DFT-r2SCAN gives the (112) facet of La8Ge5Se (I-4, tetragonal) a surface energy per unit area of 0.91 J/m².
DFT-r2SCAN predicts that Sr6ZrO8 (Fm-3m, cubic) has a formation enthalpy of -3.16 eV per atom.
r²SCAN+rVV10 predicts that the (10-12) facet of Ho2CTe (P63/mmc, hexagonal) has a surface energy per unit area of 1.18 J/m².
r²SCAN+rVV10 predicts that the (111) facet of SiClF3 (P21, monoclinic) has a surface energy per unit area of 0.11 J/m².
r²SCAN+rVV10 gives the (110) facet of wurtz-stannite Ag2CdSiS4 a surface energy per unit area of 0.41 J/m².
DFT-r2SCAN gives the (130) facet of Mn5Co3 (Cmmm, orthorhombic) a workfunction of 3.92 eV.
DFT-r2SCAN gives CrCoIr2 (Pmmn, orthorhombic) a modulus of rigidity of 130 GPa and an elastic modulus of 330 GPa.
DFT-r2SCAN gives Y3Si (Pnma, orthorhombic) a V/N of 28.1 Å³ per atom.
DFT-r2SCAN predicts that verneite (Na2Ca3Al2F14) has a calculated energy band gap of 8.23 eV.
r²SCAN+rVV10 gives the (111) facet of CuSbAs2 (I-42d, tetragonal) a surface energy per unit area of 0.64 J/m².
DFT-r2SCAN predicts that Nd2(CN2)3 (R-3c, rhombohedral) has a V/N of 18.3 Å³ per atom.
DFT-r2SCAN gives Na5Hf2F13 (C2/m) a bulk modulus B of 52 GPa.
DFT-HSE06 gives ordered ZnSe0.5S0.5 (P-4m2, tetragonal) a calculated energy band gap of 2.68 eV.
r²SCAN+DMFT at 600 K with a fixed double counting predicts that Fe3GaAl2 (Pmmm) has a proportion of states on the magnetic ions at the poorer edge of the DMFT band gap, defined as 0 if the gap is absent or set by a broad band of 0.00 %.
DFT-r2SCAN predicts that the (20-1) surface of Sc5Se2 (C2/c) has a workfunction of 3.21 eV.
HSEsol predicts that LiAlTe2 (I-42d) has a calculated energy band gap of 2.96 eV.
DFT-r2SCAN predicts that Rh5AgZn6 (Immm, orthorhombic) has a mass per unit volume of 10.35 g/cm³, an energy above the lowest-energy combination of other phases of -4 meV per atom, a cohesive energy per atom of 3.66 eV per atom and a density of states at the Fermi energy of 0.38 per eV per atom.
r²SCAN+rVV10 predicts that the (010) facet of AgMgGaSe3 (Cm, monoclinic) has an ionization energy of 5.86 eV.
DFT-r2SCAN predicts that Fe3Pt4Al (P4/mmm) has a modulus of rigidity of 88 GPa and an elastic modulus of 231 GPa.
DFT-r2SCAN predicts that Y2CoAl4Ge2 (I4/mmm) has a mass per unit volume of 4.95 g/cm³, an energy above the lowest-energy combination of other phases of -53 meV per atom, a cohesive energy per atom of 4.59 eV per atom and a density of states at the Fermi energy of 0.20 per eV per atom.
DFT-r2SCAN gives HgMoO4 (I41/a) a modulus of rigidity of 13 GPa and an elastic modulus of 37 GPa.
DFT-r2SCAN predicts that Fe6CoAl (P4/mmm) has a V/N of 11.8 Å³ per atom.
DFT-r2SCAN predicts that L10 MnIr (P4/mmm, tetragonal) has a bulk modulus B of 225 GPa.
r²SCAN+rVV10 predicts that SrSiF6 (R-3m, rhombohedral) has a V/N of 11.4 Å³ per atom.
DFT-r2SCAN predicts that the (10-10) facet of Fe2Ni (P-3m1, trigonal) has a surface energy per unit area of 2.33 J/m².
DFT-HSE06 gives Tb2Zr2O7 (Fd-3m, cubic) (remark: 4f levels left out) a calculated energy band gap of 4.43 eV.
r²SCAN+rVV10 gives the (100) facet of cubic BaSnO3 (Pm-3m, cubic) a surface energy per unit area of 1.42 J/m².
DFT-PBEsol predicts that SrAu2In2 (Pnma, orthorhombic) has a modulus of rigidity of 20 GPa and an elastic modulus of 55 GPa.
DFT-r2SCAN gives Sr5Al9 (R-3m, rhombohedral) a V/N of 25.2 Å³ per atom. Experimentally, it has a volume of 25.47 Å³/atom (diffraction).
DFT-r2SCAN gives FeH (Fm-3m) a modulus of rigidity of 42 GPa and an elastic modulus of 117 GPa.
diffusion Monte Carlo on cohesion (with LDA's fixed nodes) predicts that Ba2CaB6O12 (R-3) has a DMC atomization energy per atom of 6.50 eV per atom.
DFT-r2SCAN predicts that HfAl4C4 (P-3m1) has a formation enthalpy of -0.41 eV per atom.